Simulation summary

Zn₃O₄ (Fd3̄m), biaxially strained by -1.2% in the (111) plane | PBEsol | average volume per atom 10.5 Å^3/atom
InGaZnO4 (R3m) | LDA | average volume per atom 11.4 Å^3/atom
Ga₂NP (P6̄m2) | rev-vdW-DF2 (remark: doubtful) | average volume per atom 20.1 Å^3/atom
HFeSe2 (Pnnm), +2.4% biaxial strain in the (001) plane | PET-OMat-S (machine-learned potential) | average volume per atom 14.6 Å^3/atom
CSi₃ (R3m) | PBE | average volume per atom 14.8 Å^3/atom
BiO₂ (P4₂/mnm), relaxed from Imma | MACE-MPA-0 (machine-learned potential) | average volume per atom 15.9 Å^3/atom; vs experiment: BiO2 (P21/m): volume 23.80 Å³/atom (298 K, diffraction)
La₂ZnTiO₆ (R3̄), biaxially strained by -2% in the (0001) plane | CHGNet 0.3.0 (machine-learned potential) | average volume per atom 12.4 Å^3/atom; vs experiment: unstrained La2ZnTiO6 (P21/c): volume 12.33 Å³/atom (diffraction)
AlB₄N₅ (R3m) | r²SCAN | average volume per atom 6.8 Å^3/atom
SiGe (Cm) | PET-OMAD-S (machine-learned potential) | average volume per atom 21.2 Å^3/atom
zinc-blende BeSe, under uniaxial strain of -2% in the [110] direction | PET-OMAD-S (machine-learned potential) | average volume per atom 16.7 Å^3/atom
cubic PbTiO3 (Pm-3m) | vdW-DF-cx | average volume per atom 12.2 Å^3/atom; vs experiment: PbTiO3 (P4mm): volume 12.63 Å³/atom (diffraction)
SiC (P-6m2), -1% uniaxial strain along [1-100] | r²SCAN+rVV10 | average volume per atom 13.9 Å^3/atom; vs experiment: unstrained SiC (24-layer polytype, R3m): volume 10.37 Å³/atom (diffraction)